zinc-blende BP in F-43m by GW (G0W0 from PBE) → calculated band gap 1.98 eV; vs lab value: band gap 2.0 eV (300 K)
tetragonal TiGe₂TaO₆ in P4/mmm by PBE → calculated band gap 0.00 eV